Calculated properties

| compound | symmetry | system | theory | remark | result | lab value |
|---|---|---|---|---|---|---|
| Cu2TiTe3 | C2/m | - | r2SCAN+rVV10 | - | rigidity modulus 30 GPa; tensile modulus 75 GPa | - |
| InSiS3 | R-3 | - | r²SCAN | - | ΔH_f -0.73 eV atom⁻¹ | - |
| layered Ti3Li2O7 | - | - | r²SCAN | - | rigidity modulus 58 GPa; tensile modulus 147 GPa | - |
| orthorhombic Ru2Si3 | - | H at an interstitial site (H_i) | r²SCAN | may include the filling of a band | binding energy for single-H insertion -0.92 eV | - |
| GaZnAgTe3 | Cm | - | HSE | - | theoretical electronic band gap 0.93 eV | - |
| TaNb2W2 | I4/mmm | (110) surface | r²SCAN | on (110), next to Ta | r²SCAN barrier height ΔE‡ for dissociating adsorbed H2 0.08 eV; r²SCAN transition state energy for dissociative chemisorption of H2 -0.15 eV | - |
| Bi4SiSe7 | P-3m1 | - | r2SCAN+rVV10 | - | total magnetic moment per atom 0.00 μB/atom | - |
| NiBaF4 | Cmc2_1 | - | HSE | - | theoretical electronic band gap 6.23 eV | - |
| Sn2Mn3 | Pnma | (001) surface | r²SCAN | - | E_vac − E_F 4.25 eV | - |
| Cs3(CO3)Cl | R-3c | - | r2SCAN+rVV10 | - | total magnetic moment per atom 0.00 μB/atom | - |
| 1T-SnSe2 | - | - | G0W0 with spin-orbit coupling | - | theoretical electronic band gap 1.07 eV | band gap = 1.02 eV |
| rhombohedral Ir3Te8 | - | - | r²SCAN | - | bulk elastic modulus 75 GPa | - |
| IrRu2Ba3O9 | R-3m | - | r²SCAN | - | maximum magnetic moment on an individual atom 1.08 μ_B; J_s 0.00 T; magnitude of the spin polarisation of the Fermi-level density of states 0.00 %; FM stabilisation energy against the most favourable competing order -39 meV per magnetic atom | - |
| L10 FePt | P4/mmm | (201) surface | r²SCAN | - | E_vac − E_F 4.55 eV | - |
| Al3LuC3 | P6_3/mmc | (10-10) surface | the study of adsorption in HSE06 (starting from r2SCAN's structures) | at this coverage | ΔE_H* (HSE06) -0.38 eV | - |
| inverse perovskite PbBa3O | - | (210) surface | r²SCAN | - | E_surf 0.63 J m⁻² | - |
| VTi3O8 | C222 | (131) surface | r2SCAN+U+rVV10 | - | E_surf 0.97 J m⁻² | - |
| Cu3Pt2 | R-3m | - | r²SCAN | - | total magnetic moment per atom 0.00 μB/atom | - |
| UK4O5 | I4/m | - | HSE | - | volume 18.7 Å³/atom | - |
| Ag2CdSnTe3S | Cm | - | r2SCAN+rVV10 | - | total magnetic moment per atom 0.00 μB/atom | - |
| TiSi2O6 | C2/c | - | the study of doping limits (r2SCAN, against HSE06's band edges) | - | depth of the n-type pinning level below the bottom of the conduction band -1.03 eV; p-type Fermi-level pinning energy above the valence-band maximum 1.39 eV | - |
| dolomite-type SrSnB2O6 | R-3 | (10-14) surface | r²SCAN | about 0.8 eV more on a face of like energy | electron affinity (semilocal DFT) 2.36 eV; semi-local DFT ionization potential (IP) 7.00 eV | - |
| HfSrSb2 | R-3m | - | r2SCAN+rVV10 | - | ΔH_f -0.93 eV atom⁻¹ | - |
| double perovskite WCaBa2O6 | Fm-3m | - | r²SCAN | - | theoretical density 6.65 g/cm3; signed distance to the hull of all other phases (positive above) -67 meV atom⁻¹; cohesive energy (E_coh) 6.19 eV atom⁻¹ | - |
| double perovskite TiMnLa2O6 | - | start: r²SCAN | DFT (r2SCAN) | - | starting DFT (r2SCAN) gap for G0W0 1.58 eV | - |
| Pt4La3Ca3 | Amm2 | - | r2SCAN+rVV10 | - | theoretical electronic band gap 0.00 eV | - |
| tetradymite-type Sb2Te2Se | - | - | r2SCAN+D4 | - | bulk elastic modulus 28 GPa | bulk modulus = 44 GPa (powder, high-pressure X-ray diffraction) |
| NiHf36 | P-3m1 | spin polarisation off | r²SCAN | - | theoretical density 13.11 g/cm3; cohesive energy (E_coh) 6.28 eV atom⁻¹; DOS(E_F) 0.87 per eV per atom | - |
| Ba2N | R-3m | - | r²SCAN | - | ΔH_f -0.59 eV atom⁻¹ | - |
| Zn2CdMgS4 | I-4 | - | r2SCAN+rVV10 | - | theoretical electronic band gap 2.62 eV | - |
| RuSn6La17O36 | P1 | (100) surface | r²SCAN | may be polar | E_surf 0.72 J m⁻² | - |
| 2H-TaS2 | P6_3/mmc | - | r2SCAN+rVV10 | - | elongation of the crystal's equilibrium form 1; Wulff shape flatness 4.76; Wulff area fraction of the main facet family 68 %; mean surface energy of the equilibrium morphology 0.43 J m⁻²; 5 nm particle formation energy -1.111 eV atom⁻¹; equilibrium morphology sphericity 0.64 | - |